We ran PBE on ilmenite nickel titanate [R3̄] (remark: not the ground state) and found that its highest spin magnetic moment among all atomic sites is 1.555 μB. When it is measured, the ordered moment is 2.25 μB (powder, for Ni, neutron diffraction).